Computed values

Q: What does DFT-r2SCAN give for MgMoO in Cm?
A: The theoretical band gap is 0.00 eV.

Q: What does DFT-HSE06 give for LiSr3MoO6 in C2/c?
A: The theoretical band gap is 1.37 eV.

Task: estimate the DFT-r2SCAN result for BaSnMoO6 in P-1.
Answer: theoretical band gap 1.84 eV

Q: What does DFT-r2SCAN give for W2CrCu3 in Pma2?
A: The theoretical band gap is 0.00 eV.

Q: What does DFT-HSE06 give for Li5MgSbTe2 in P3m1?
A: The theoretical band gap is 2.10 eV.

Task: estimate the DFT-r2SCAN result for VAu2N in P3m1.
Answer: theoretical band gap 0.00 eV

Task: estimate the DFT-r2SCAN result for BaCO3 in P-62m.
Answer: theoretical band gap 4.20 eV

Q: What does DFT-HSE06 give for CuBeGaSe3 in Cm?
A: The theoretical band gap is 1.79 eV.

Task: estimate the DFT-HSE06 result for Cs3Sb2Br9 in P-3m1.
Answer: theoretical band gap 2.38 eV
In the lab, it shows an optical gap of 2.3 eV (powder).

Q: What does r2SCAN+U give for FeOsO4 in P-421m?
A: The theoretical band gap is 0.18 eV.

Q: What does DFT-r2SCAN give for Mn3Ni4Ga in P4/mmm?
A: The theoretical band gap is 0.00 eV.

Q: What does DFT-r2SCAN give for Ca2ThTe4 in Cmmm?
A: The theoretical band gap is 1.78 eV.